Zr3N2 (space group R-3c), (0001) surface, 7.8 Å film
functional: DFT (r2SCAN)
computed bandgap energy: 0.00 eV

(100)-oriented Co4 Zn1 surface (space group I4/m, tetragonal), 8.3 Å thick film
functional: HISS
computed bandgap energy: 0.00 eV

CsRb4F5 (space group C2/m), (010) surface, 8.0 Å film
functional: r2SCAN+D3(BJ)-ATM
computed bandgap energy: 5.23 eV

Ca1 Ga1 Ir2 Si1, (100)-oriented slab, thickness t ≈ 8 Å (ordered-cell indices), Eu substitution at the outermost Ca sites
functional: hybrid DFT (HSE06)
computed bandgap energy: 0.00 eV

Ca8 Mg2 Rh1, (001)-oriented slab, thickness t ≈ 13 Å (ordered-cell indices), Li substitution at the outermost Ca sites
functional: DFT (PBEsol)
computed bandgap energy: 0.00 eV

(10-10)-oriented Ag1 Al2 Au2 Mg1 surface (space group P-3m1, trigonal), 15.5 Å thick film
functional: DFT (PBEsol)
computed bandgap energy: 0.00 eV

Cu1 Ga1 Se3 Zr1 (space group Cmcm, orthorhombic)
functional: hybrid DFT (HSE06)
computed bandgap energy: 0.95 eV

Pd5Au4Ag2 (space group P-1), (100) surface, 4.8 Å film
functional: hybrid DFT (HSE06)
computed bandgap energy: 0.00 eV

VPt3Zn2, (110) film, about 8 Å thick ({110} on the underlying tetragonal axes), with Pd for the outermost Pt
functional: hybrid DFT (HSE06)
computed bandgap energy: 0.00 eV

(0001)-oriented Sn2 Ta1 surface (space group P6422, hexagonal), 14.8 Å thick film
functional: hybrid DFT (HSE06)
computed bandgap energy: 0.00 eV

Ag2 Cu1 Li1 Se4 Zr1 (space group P-42m, tetragonal)
functional: SCAN0
computed bandgap energy: 3.11 eV

Cd1 Cl2 F1 K1 (space group P21/m, monoclinic)
functional: PBEsol+D3
computed bandgap energy: 4.00 eV

(11-20)-oriented Ca2 Si2 Sr1 Zn2 surface (space group R-3m, rhombohedral), 6.3 Å thick film
functional: hybrid DFT (HSE06)
computed bandgap energy: 0.00 eV

ScCuO2, (11-20) film, about 10 Å thick, with Y for the outermost Sc
functional: hybrid DFT (HSE06)
computed bandgap energy: 2.77 eV

K2 Pd1 Te2 (space group Immm, orthorhombic)
functional: HSE12
computed bandgap energy: 1.08 eV

Al2CO (aluminium monoxycarbide) (space group I-42d, tetragonal), (110)-oriented surface, 6.2 Å thick film
functional: LAK
computed bandgap energy: 1.81 eV

La1 Ru1 Sn1, (001)-oriented slab, thickness t ≈ 10 Å (ordered-cell indices), Lu substitution at the outermost La sites
functional: DFT (r2SCAN)
computed bandgap energy: 0.00 eV

(100)-oriented Ga1 In2 Zr1 surface (space group I4/mmm, tetragonal), 8.2 Å thick film
functional: hybrid DFT (HSE06)
computed bandgap energy: 0.00 eV

Au1 Cu2 Sn4, (0001)-oriented slab, thickness t ≈ 9 Å (ordered-cell indices), Pb substitution at the outermost Sn sites
functional: HSEsol
computed bandgap energy: 0.00 eV

In3Al2As4Sb (space group Imm2), (010) surface, 6.4 Å film
functional: HSEsol+SOC
computed bandgap energy: 0.42 eV

PdAg2 (space group I4/mmm), (001) surface, 5.9 Å film
functional: r2SCAN+SOC
computed bandgap energy: 0.00 eV

(100)-oriented Ba1 Cl1 O2 Sb1 surface (space group Cmcm, orthorhombic), 11.6 Å thick film
functional: EV93
computed bandgap energy: 1.68 eV

Hf3SnSe6Te2 (space group Cm), sheet, 1 layer
functional: rev-vdW-DF2
computed bandgap energy: 0.00 eV

(001)-oriented orthorhombic inverse perovskite Sr3SiO surface, 14.1 Å thick film
functional: hybrid DFT (HSE06)
computed bandgap energy: 0.42 eV
observed: Sr3SiO (Pnma): optical gap 0.84 eV (from a Tauc plot for a direct gap, at room temperature, by diffuse reflectance, on a pressed powder)